PBE0 predicts that Zn3CdO4 (space group P-4m2, No. 115) has a strong-absorption edge at α = 10 × 10⁴ cm⁻¹ of 2.658 eV, a reflectivity R(λ = 589 nm) of 12.76 %, a n(589 nm) of 2.111, an Im(ñ) at 589 nm of 0.000, a n(193 nm) of 1.844 and an Im(ñ) at 193 nm of 0.388.
GGA-PBEsol gives AgRuF6 (space group R-3, No. 148) (-2.4% uniaxial strain along [0001]) a magnetic moment per atom of 0.38 μ_B/atom.
vdW-DF2 gives CeNiSi (space group P63/mmc) a mean atomic volume of 20.3 Å^3/atom.
mBEEF gives Zn2AgLaSi (space group Imm2, No. 44) (remark: doubtful: it includes the strain energy of another functional's geometry) an enthalpy of formation of -0.43 eV atom⁻¹.
In experiments on Cs2SiF6 (Fm-3m), the volume is 19.52 Å³/atom (diffraction). HSE06 hybrid DFT gives Cs2SiF6 (space group Fm-3m) a mean atomic volume of 20.3 Å^3/atom.
r2SCAN meta-GGA predicts that Sn2GeSi (space group P-6m2, No. 187) has a cell length a of 4.279 Å, a unit cell dimension c of 14.09 Å, a density of 5.027 g/cc and an average distance from each atom to its closest neighbor of 2.566 Å.
rVV10 predicts that Rh5Cu (space group P-3m1) has a mean atomic volume of 14.2 Å^3/atom.
r2SCAN meta-GGA predicts that VFe2Pd6 (space group Fmmm) (-2% uniaxial strain along [001]) (remark: doubtful) has a theoretical energy gap of 0.00 eV.